{"compound": "RhNiFe4", "space_group": "C2/m, monoclinic", "method": "r2SCAN", "mean atomic volume [Å^3/atom]": 12}
{"compound": "C6H10Br2Cl2CuN8", "space_group": "P21/c, monoclinic", "method": "r²SCAN+rVV10", "in-plane conduction-band effective mass [mₑ]": 3.9, "m_e* (DOS) [mₑ]": 8.9, "effective density of states at the conduction band edge at 300 K [per cm³]": 6.6e+20, "energy offset of the next same-spin conduction band [eV]": 0.00, "energy distance to the bottom of the conduction band of opposite spin [eV]": 2.09, "effective mass (holes) [mₑ]": 1.5}
{"compound": "UCrBiO6", "space_group": "P-31c, trigonal", "method": "r²SCAN+U", "splitting between the top valence band and the next same-spin band [eV]": 0.00}
{"compound": "Sr2CuAs2O8", "space_group": "C2/m, monoclinic", "method": "r²SCAN+U", "mean atomic volume [Å^3/atom]": 15}
{"compound": "Ba2Ag3ZnSb4", "space_group": "P-4m2", "method": "r²SCAN+rVV10", "mean imaginary dielectric constant ε₂ due to interband transitions at wavelengths of 800 to 2500 nm": 8.9}
{"compound": "KO2", "space_group": "P21/c, monoclinic", "experiment": "KO2 (I4/mmm): volume 18.16 Å³/atom (diffraction)", "method": "r2SCAN", "mean atomic volume [Å^3/atom]": 17}
{"compound": "ZnYbF4", "space_group": "P21/c, monoclinic", "method": "r2SCAN", "formation enthalpy [eV per atom]": -3.3}
{"compound": "Fe3Cr5", "space_group": "Cmmm, orthorhombic", "method": "r2SCAN", "ħω_p [eV]": 1.99, "RMS Fermi velocity [×10⁵ m/s]": 2.22, "ρ_0λ product [×10⁻¹⁶ Ω m²]": 29.6, "ω_p,min [eV]": 1.12, "max. plasma freq. [eV]": 2.69, "ρ × λ (best axis) [×10⁻¹⁶ Ω m²]": 15.6}
{"compound": "TiYSi2O7", "space_group": "C2, monoclinic", "method": "r²SCAN+U", "bulk elastic modulus [GPa]": 158}
{"compound": "ScCsGeS4", "space_group": "P21/m, monoclinic", "method": "r²SCAN+rVV10 shifted to the HSE06 gap", "long-wavelength refractive index": 2.25, "clamped-ion dielectric permittivity ε(∞)": 5.06, "refractive index at 589 nm": 2.36, "birefringence Δn at long wavelengths": 0.120, "Δn at 589 nm": 0.156, "direct optical absorption onset E_onset at 1 μm⁻¹ [eV]": 3.11}
{"compound": "C20H24F6N6O2Si", "space_group": "P-1, triclinic", "method": "HSE06", "calculated bandgap [eV]": 3.6}
{"compound": "SnKRbSe2S", "space_group": "P-1, triclinic", "method": "r²SCAN+rVV10", "mean atomic volume [Å^3/atom]": 33}
{"compound": "PtCaSi", "space_group": "Pnma, orthorhombic", "method": "r2SCAN", "single-crystal elastic constant C11 [GPa]": 161, "single-crystal elastic constant C12 [GPa]": 73.1, "single-crystal elastic constant C13 [GPa]": 77.9, "single-crystal elastic constant C22 [GPa]": 187, "single-crystal elastic constant C23 [GPa]": 94.6, "single-crystal elastic constant C33 [GPa]": 158}
{"compound": "CuCo5Sc2B2", "space_group": "P4/mbm, tetragonal", "method": "r2SCAN", "NN Co–B separation [Å]": 2.06, "NN Sc–B separation [Å]": 2.47, "NN Co–Cu separation [Å]": 2.48}
{"compound": "IrCaSr3", "space_group": "C2/c, monoclinic", "method": "r²SCAN+rVV10", "Fermi-level density of states [per eV per atom]": 0.55}
{"compound": "Ga2ZnRh4Sc", "space_group": "P4/mmm, tetragonal", "method": "r2SCAN", "⟨q_Bader⟩(Sc) [e]": 1.58, "⟨q_Bader⟩(Rh) [e]": -0.75, "⟨q_Bader⟩(Zn) [e]": 0.47, "⟨q_Bader⟩(Ga) [e]": 0.48}